Calculated properties

AcCd2BiO6 [R3], R3 order with 62% unlike pairs / r²SCAN / V/N: 14.9 A^3/atom
YbVO4 [I4_1/amd] / PET-OMat-S (machine-learned potential) / V/N: 13.2 A^3/atom [experiment: volume 12.87 Å³/atom (diffraction)]
Cu5Ag5Sn2 [Pmmm] / PBEsol / V/N: 15.3 A^3/atom
BaRh2Sn [P6_3/mmc], -3% biaxial strain in the (10-10) plane / HSE06 / V/N: 23.4 A^3/atom
ZnRhTe [F-43m], +1.2% biaxial strain in the (110) plane / vdW-DF2 / V/N: 22.3 A^3/atom
Ni2AgSn6 [C2/m], +0.75% biaxial strain in the (001) plane / r²SCAN / V/N: 21.8 A^3/atom
double perovskite Cs2NaInBr6 / PET-MAD-S 1.6+D3(BJ) (machine-learned potential) / V/N: 33.7 A^3/atom
W2O5 [C2/c], -2% biaxial strain in the (001) plane / PET-MAD-S 1.6 (machine-learned potential) / V/N: 11.5 A^3/atom
WCo7 [Fm-3m], +1% biaxial strain in the (001) plane / PET-OMat-S (machine-learned potential) / V/N: 11.4 A^3/atom
Sc2Sn2O7 [C2/m] / rigid-ion Morse (force field) / V/N: 14.3 A^3/atom
Mg2Ga2Sn3 [P-1] / PET-MAD-S 1.6 (machine-learned potential) (remark: doubtful) / V/N: 23.4 A^3/atom
chalcopyrite-type ZnSnSb2, +0.8% uniaxial strain along [110] / r²SCAN / V/N: 31.7 A^3/atom
Cu2SiSe3 [Cmc2_1] / LDA / V/N: 19.7 A^3/atom
Zr6CAs [R-3] / HSE06 / V/N: 20.2 A^3/atom
TiZrV2Se8 [P2/m], at 1 GPa / rev-vdW-DF2 / V/N: 20.9 A^3/atom
Ag3HgSe2 [R32] / PBEsol / V/N: 21.7 A^3/atom